Simulation summary

compound, space group, system, observed, functional, result
Li6Mn4Sb5, No. 82, -, -, DFT-r2SCAN, ΔH_f -0.48 eV per atom
Tl2CoMnCl6, No. 123, -, -, r2SCAN+U+rVV10, magnetic moment 0.00 μB/atom
CsCoO2, No. 9, -, -, r2SCAN+U, cell volume per atom 18.0 Å3/atom
Dy2O2Te, I4/mmm, -, -, r2SCAN+rVV10, ΔH_f -3.35 eV per atom
copper chromium diselenide, No. 160, -, -, DFT-r2SCAN, maximum local magnetic moment 3.01 μ_B; saturation magnetization 0.47 T; energy advantage of parallel spin alignment over the best alternative arrangement 8 meV per magnetic atom
Li2Hg3ZnO4, No. 25, -, -, DFT-HSE06, calculated minimum vertical gap between the valence and conduction bands 1.82 eV
iridium trisilicide, No. 186, -, -, DFT-r2SCAN, ΔH_f 0.21 eV per atom
Ca4Bi2O, No. 139, -, -, DFT-r2SCAN, G-modulus 34 GPa; Young's modulus 83 GPa
BaTcPF, No. 129, -, -, DFT-r2SCAN, maximum local magnetic moment 0.24 μ_B; saturation magnetization 0.04 T; absolute value of the spin polarization at E_F 0.0 %; energy advantage of parallel spin alignment over the best alternative arrangement 4 meV per magnetic atom
CsLiF2, No. 46, -, CsLiF2 (C2/c): volume 17.88 Å³/atom (diffraction), "the learned potential PET-MAD, at its own relaxed structure and not DFT's", equilibrium volume V_0 from a machine-learned potential 20.13 Å3/atom; formation energy predicted by a machine-learning potential -2.890 eV per atom; machine-learning force field (MLFF) energy above rival phases 124 meV/atom
BaSr2HfB2O8, No. 164, -, -, DFT-HSE06, calculated E_gap 5.31 eV
matlockite-type SrBrF, P4/nmm, -, -, HSEsol, magnetic moment 0.00 μB/atom
lithium trisilicate, No. 5, -, -, DFT-r2SCAN, magnetic moment 0.00 μB/atom
K2Ta3Re3Se6, P-6, -, -, DFT-HSE06, calculated E_gap 1.12 eV
Tl2AgSbS4, No. 15, -, -, r2SCAN+rVV10, ΔH_f -0.26 eV per atom
ScCuGe, No. 216, spin polarization neglected, -, DFT-r2SCAN, ρ_calc 5.82 g/cm^3; cohesive energy 4.57 eV per atom; total DOS at the Fermi energy 0.10 per eV per atom